Calculated properties

| Compound | Space group | Case | Functional | Result | experiment |
|---|---|---|---|---|---|
| Cs2InP | Amm2 | - | SCAN+rVV10 | theoretical smallest direct gap 0.457 eV | - |
| ordered Mg0.75Cd0.25O | P3m1 | on the lattice of Mg3ZnO4 | vdW-DF3-opt1 | theoretical smallest direct gap 1.318 eV | - |
| Ca2SeH2 | I4/mmm | - | DFT-PBEsol | theoretical smallest direct gap 2.171 eV | - |
| Cu4Te4Ti | I-42m | -0.75% uniaxial strain along [110] | BLYP | theoretical smallest direct gap 1.154 eV | - |
| As2In5P2Sb | Imm2 | - | DFT-HSE06 | theoretical smallest direct gap 0.345 eV | - |
| SnGeSi6 | P-42m | -1.2% biaxial strain in the (001) plane | r²SCANh | theoretical smallest direct gap 0.608 eV | - |
| CF2Sc2 MXene | P-3m1 | on the lattice of In2CF2 | rVV10 | theoretical smallest direct gap 1.484 eV | - |
| Rb2LiTlCl6 | Fm-3m | - | HSEsol+SOC | theoretical smallest direct gap 2.789 eV | - |
| KCaBr3 (potassium calcium bromide) | Cmcm | - | rSCAN | theoretical smallest direct gap 5.078 eV | - |
| CsO4Rb2Re | I-4 | +2.4% biaxial strain in the (001) plane | OFR2 | theoretical smallest direct gap 2.178 eV | - |
| BiLi2Rb4Sb | Amm2 | -3% uniaxial strain along [001] | DFT-HSE06 | theoretical smallest direct gap 1.206 eV; energy relative to the unstrained cell 1.860 meV/atom; uniaxial stress, positive in tension -0.483 GPa | - |
| SrZnO2 | P3121 | - | DFT-HSE06 | theoretical smallest direct gap 3.865 eV | SrZnO2 (Pnma): band gap 3.95 eV (nanostructure, optical absorption edge) |
| Li2ZnGeTe4 | I-42m | - | revPBE0 | theoretical smallest direct gap 2.003 eV | - |
| rhombohedral Ba2BiO6Ta | - | at 15 GPa | mTASK | theoretical smallest direct gap 3.186 eV | Ba2BiO6Ta (R-3): band gap 3.2 eV (film, 40 nm, optical absorption) |
| Ba2ORbSb | P4/mmm | - | LC-ωPBE | theoretical smallest direct gap 4.888 eV | - |
| BaLi4P2 | R-3m | - | vdW-DF-cx | theoretical smallest direct gap 1.294 eV | - |
| wurtzite zinc telluride | P63mc | +2.4% biaxial strain in the (0001) plane | evGW0@r²SCAN | theoretical smallest direct gap 2.285 eV | ZnTe (P63mc): band gap 2.3 eV (nanostructure, micro-photoluminescence of single nanowires at room temperature) |
| I2LiO6Rb | Pm | - | HSE12s | theoretical smallest direct gap 4.921 eV; hole mass (harmonic mean over directions) 0.994 m_e; shear modulus (Hill average) 11.40 GPa; Young's modulus (Hill average) 26.15 GPa; Poisson's ratio (Hill average) 0.147; longitudinal speed of sound in a polycrystal 2.742 km/s | - |
| Cl2IMg3N | Pm | - | rVV10 | theoretical smallest direct gap 2.070 eV | - |
| O3RaTi | Pm-3m | - | DFT-HSE06 | theoretical smallest direct gap 3.019 eV; hole mass (harmonic mean over directions) 0.555 m_e | - |
| BiLa3O12Sc4 | P1 | +1% biaxial strain in the (001) plane | CAM-B3LYP | theoretical smallest direct gap 7.657 eV | - |
| AuCNO | R-3 | at 4 GPa | r²SCAN+SOC | theoretical smallest direct gap 1.947 eV | - |
| GaInLi2Se4 | I-4 | on the lattice of Li2InGaS4 | DFT-HSE06 | theoretical smallest direct gap 3.255 eV | - |
| Li3SbS4 (lithium thioantimonate) | P-43m | +0.5% biaxial strain in the (001) plane | DFT (LDA) | theoretical smallest direct gap 1.208 eV | - |
| YSc2AlN4 | Pmmm | - | DFT-HSE06 | theoretical smallest direct gap 1.340 eV | - |
| MgSSeZn | R3m | +3% biaxial strain in the (10-10) plane | DFT-HSE06 | theoretical smallest direct gap 2.414 eV | - |
| O8ScV2Y | I-4 | +1.5% biaxial strain in the (001) plane | DD-r²SCANH | theoretical smallest direct gap 4.665 eV | - |
| cristobalite-type NOP | I212121 | - | DFT-HSE06 | theoretical smallest direct gap 7.247 eV | - |
| BaMg2P2 | I4/mmm | - | DFT-HSE06 | theoretical smallest direct gap 1.962 eV | - |
| HgI4Mg2 | R-3m | - | r²SCAN+rVV10 | theoretical smallest direct gap 3.518 eV | - |
| ordered Mg0.5Hg0.5S | P-4m2 | -1% uniaxial strain along [100] | revM06 | theoretical smallest direct gap 3.558 eV; energy relative to the unstrained cell 0.395 meV/atom; uniaxial stress, positive in tension -0.466 GPa | - |
| LiO2RbZn | P3m1 | on the lattice of KLiZnO2 | DFT-HSE06 | theoretical smallest direct gap 3.630 eV | - |